Crystal; Symmetry; experimental value; Method; Remark; Result
Zr2CAs; P63/mmc; -; DFT (r2SCAN); metallic, and in good metals electrons carry most of the heat; "electron thermal conductivity ke at 300 K (WF law) 17 W/(m K); ratio of bulk to shear moduli (K/G) 1.58; compressional wave velocity 6.79 km s⁻¹; vt 3.98 km s⁻¹; vm 4.41 km s⁻¹; Debye characteristic temperature 516 K; minimum lattice thermal conductivity κ_min 1.3 W/(m K)"
Ti2InSb3; P-4m2; -; DFT (r2SCAN); metallic, and in good metals electrons carry most of the heat; "electron thermal conductivity ke at 300 K (WF law) 14 W/(m K); ratio of bulk to shear moduli (K/G) 1.69; compressional wave velocity 4.63 km s⁻¹; vt 2.66 km s⁻¹; vm 2.95 km s⁻¹; Debye characteristic temperature 314 K; minimum lattice thermal conductivity κ_min 0.71 W/(m K)"
Ta3Ru; Immm; -; DFT (r2SCAN); metallic, and in good metals electrons carry most of the heat; "electron thermal conductivity ke at 300 K (WF law) 66 W/(m K); ratio of bulk to shear moduli (K/G) 2.52; compressional wave velocity 4.78 km s⁻¹; vt 2.43 km s⁻¹; vm 2.73 km s⁻¹; Debye characteristic temperature 317 K; minimum lattice thermal conductivity κ_min 0.82 W/(m K)"
Ta2NbSb; Ama2; -; DFT (r2SCAN); metallic, and in good metals electrons carry most of the heat; "electron thermal conductivity ke at 300 K (WF law) 11 W/(m K); ratio of bulk to shear moduli (K/G) 2.11; compressional wave velocity 4.92 km s⁻¹; vt 2.65 km s⁻¹; vm 2.96 km s⁻¹; Debye characteristic temperature 334 K; minimum lattice thermal conductivity κ_min 0.82 W/(m K)"
PdCuAl2; P4/mmm; -; DFT (r2SCAN); metallic, and in good metals electrons carry most of the heat; "electronic thermal conductivity at 300 K from the Wiedemann–Franz law (PBEsol) 99 W/(m K); ratio of bulk to shear moduli (K/G) 2.64; compressional wave velocity 5.84 km s⁻¹; vt 2.93 km s⁻¹; vm 3.29 km s⁻¹; Debye characteristic temperature 410 K; minimum lattice thermal conductivity κ_min 1.1 W/(m K)"
BaRhCuZn; R3m; -; DFT (r2SCAN); metallic, and in good metals electrons carry most of the heat; "electron thermal conductivity ke at 300 K (WF law) 35 W/(m K); ratio of bulk to shear moduli (K/G) 2.65; compressional wave velocity 3.67 km s⁻¹; vt 1.84 km s⁻¹; vm 2.06 km s⁻¹; Debye characteristic temperature 217 K; minimum lattice thermal conductivity κ_min 0.51 W/(m K)"
Mo5GeB2; I4/mcm; -; DFT (r2SCAN); metallic, and in good metals electrons carry most of the heat; "electron thermal conductivity ke at 300 K (WF law) 18 W/(m K); ratio of bulk to shear moduli (K/G) 2.01; compressional wave velocity 6.98 km s⁻¹; vt 3.81 km s⁻¹; vm 4.25 km s⁻¹; Debye characteristic temperature 540 K; minimum lattice thermal conductivity κ_min 1.5 W/(m K)"
TiV2Si2; P4/mbm; -; DFT (r2SCAN); metallic, and in good metals electrons carry most of the heat; "electron thermal conductivity ke at 300 K (WF law) 17 W/(m K); ratio of bulk to shear moduli (K/G) 1.46; compressional wave velocity 8.38 km s⁻¹; vt 5.02 km s⁻¹; vm 5.55 km s⁻¹; Debye characteristic temperature 693 K; minimum lattice thermal conductivity κ_min 1.8 W/(m K)"
Mg2NiAg; P4/mmm; -; DFT (r2SCAN); metallic, and in good metals electrons carry most of the heat; "electron thermal conductivity ke at 300 K (WF law) 150 W/(m K); ratio of bulk to shear moduli (K/G) 2.14; compressional wave velocity 4.82 km s⁻¹; vt 2.59 km s⁻¹; vm 2.89 km s⁻¹; Debye characteristic temperature 342 K; minimum lattice thermal conductivity κ_min 0.88 W/(m K)"
Y2RuZn; P4/mmm; -; DFT (r2SCAN); metallic, and in good metals electrons carry most of the heat; "electron thermal conductivity ke at 300 K (WF law) 36 W/(m K); ratio of bulk to shear moduli (K/G) 2.18; compressional wave velocity 4.44 km s⁻¹; vt 2.37 km s⁻¹; vm 2.64 km s⁻¹; Debye characteristic temperature 285 K; minimum lattice thermal conductivity κ_min 0.67 W/(m K)"
NbRuPt2; P4/mmm; -; DFT (r2SCAN); metallic, and in good metals electrons carry most of the heat; "electron thermal conductivity ke at 300 K (WF law) 39 W/(m K); ratio of bulk to shear moduli (K/G) 1.92; compressional wave velocity 5.50 km s⁻¹; vt 3.05 km s⁻¹; vm 3.40 km s⁻¹; Debye characteristic temperature 409 K; minimum lattice thermal conductivity κ_min 1.1 W/(m K)"
CaRh6As4; P-6m2; -; DFT (r2SCAN); metallic, and in good metals electrons carry most of the heat; "electron thermal conductivity ke at 300 K (WF law) 12 W/(m K); ratio of bulk to shear moduli (K/G) 2.79; compressional wave velocity 5.43 km s⁻¹; vt 2.67 km s⁻¹; vm 3.00 km s⁻¹; Debye characteristic temperature 358 K; minimum lattice thermal conductivity κ_min 0.96 W/(m K)"
La2NiRhB2N2; P-4m2; -; DFT (r2SCAN); metallic, and in good metals electrons carry most of the heat; "electron thermal conductivity ke at 300 K (WF law) 31 W/(m K); ratio of bulk to shear moduli (K/G) 2.24; compressional wave velocity 5.97 km s⁻¹; vt 3.16 km s⁻¹; vm 3.53 km s⁻¹; Debye characteristic temperature 442 K; minimum lattice thermal conductivity κ_min 1.2 W/(m K)"
VMnPd6; P4/mmm; -; DFT (r2SCAN); metallic, and in good metals electrons carry most of the heat; "electronic thermal conductivity at 300 K from the Wiedemann–Franz law (PBEsol) 26 W/(m K); ratio of bulk to shear moduli (K/G) 2.53; compressional wave velocity 4.96 km s⁻¹; vt 2.52 km s⁻¹; vm 2.83 km s⁻¹; Debye characteristic temperature 344 K; minimum lattice thermal conductivity κ_min 0.93 W/(m K)"
Nb10Si6C; P-31m; -; DFT (r2SCAN); metallic, and in good metals electrons carry most of the heat; "electron thermal conductivity ke at 300 K (WF law) 16 W/(m K); ratio of bulk to shear moduli (K/G) 1.67; compressional wave velocity 7.34 km s⁻¹; vt 4.24 km s⁻¹; vm 4.71 km s⁻¹; Debye characteristic temperature 564 K; minimum lattice thermal conductivity κ_min 1.4 W/(m K)"
Sc2RhZn; P4/mmm; -; DFT (r2SCAN); metallic, and in good metals electrons carry most of the heat; "electron thermal conductivity ke at 300 K (WF law) 46 W/(m K); ratio of bulk to shear moduli (K/G) 2.35; compressional wave velocity 5.24 km s⁻¹; vt 2.73 km s⁻¹; vm 3.06 km s⁻¹; Debye characteristic temperature 350 K; minimum lattice thermal conductivity κ_min 0.88 W/(m K)"
Ni3Sb2Te2; Cm; -; DFT (r2SCAN); metallic, and in good metals electrons carry most of the heat; "electron thermal conductivity ke at 300 K (WF law) 34 W/(m K); ratio of bulk to shear moduli (K/G) 1.94; compressional wave velocity 4.16 km s⁻¹; vt 2.30 km s⁻¹; vm 2.57 km s⁻¹; Debye characteristic temperature 282 K; minimum lattice thermal conductivity κ_min 0.67 W/(m K)"
Y2MgAl; P4/mmm; -; DFT (r2SCAN); metallic, and in good metals electrons carry most of the heat; "electron thermal conductivity ke at 300 K (WF law) 21 W/(m K); ratio of bulk to shear moduli (K/G) 1.45; compressional wave velocity 5.33 km s⁻¹; vt 3.19 km s⁻¹; vm 3.53 km s⁻¹; Debye characteristic temperature 359 K; minimum lattice thermal conductivity κ_min 0.76 W/(m K)"
Sc4Mg3Al; P4/mmm; -; DFT (r2SCAN); metallic, and in good metals electrons carry most of the heat; "electron thermal conductivity ke at 300 K (WF law) 18 W/(m K); ratio of bulk to shear moduli (K/G) 1.75; compressional wave velocity 6.20 km s⁻¹; vt 3.53 km s⁻¹; vm 3.92 km s⁻¹; Debye characteristic temperature 415 K; minimum lattice thermal conductivity κ_min 0.93 W/(m K)"
Ti2AlC; R-3m; Ti2AlC (P63/mmc): longitudinal speed of sound = 8.59 km/s (polycrystal, resonant ultrasound spectroscopy), transverse speed of sound = 5.423 km/s (polycrystal, resonant ultrasound spectroscopy), Debye temperature = 619 K (polycrystal, calorimetric, low-temperature heat capacity); DFT (r2SCAN); metallic, and in good metals electrons carry most of the heat; "electron thermal conductivity ke at 300 K (WF law) 51 W/(m K); ratio of bulk to shear moduli (K/G) 1.36; compressional wave velocity 8.38 km s⁻¹; vt 5.11 km s⁻¹; vm 5.64 km s⁻¹; Debye characteristic temperature 699 K; minimum lattice thermal conductivity κ_min 1.8 W/(m K)"
CaCu4Al8; I4/mmm; -; DFT (r2SCAN); metallic, and in good metals electrons carry most of the heat; "electron thermal conductivity ke at 300 K (WF law) 72 W/(m K); ratio of bulk to shear moduli (K/G) 1.42; compressional wave velocity 6.88 km s⁻¹; vt 4.15 km s⁻¹; vm 4.59 km s⁻¹; Debye characteristic temperature 552 K; minimum lattice thermal conductivity κ_min 1.4 W/(m K)"
YNi3Zn2; Cmmm; -; DFT (r2SCAN); metallic, and in good metals electrons carry most of the heat; "electron thermal conductivity ke at 300 K (WF law) 38 W/(m K); ratio of bulk to shear moduli (K/G) 2.23; compressional wave velocity 5.29 km s⁻¹; vt 2.80 km s⁻¹; vm 3.13 km s⁻¹; Debye characteristic temperature 384 K; minimum lattice thermal conductivity κ_min 1.0 W/(m K)"
LaRuGa5; P4/mmm; -; DFT (r2SCAN); metallic, and in good metals electrons carry most of the heat; "electron thermal conductivity ke at 300 K (WF law) 26 W/(m K); ratio of bulk to shear moduli (K/G) 1.61; compressional wave velocity 4.73 km s⁻¹; vt 2.76 km s⁻¹; vm 3.06 km s⁻¹; Debye characteristic temperature 338 K; minimum lattice thermal conductivity κ_min 0.79 W/(m K)"
Y3PdAl3Si2; P-62m; -; DFT (r2SCAN); metallic, and in good metals electrons carry most of the heat; "electron thermal conductivity ke at 300 K (WF law) 15 W/(m K); ratio of bulk to shear moduli (K/G) 1.51; compressional wave velocity 6.21 km s⁻¹; vt 3.68 km s⁻¹; vm 4.08 km s⁻¹; Debye characteristic temperature 452 K; minimum lattice thermal conductivity κ_min 1.0 W/(m K)"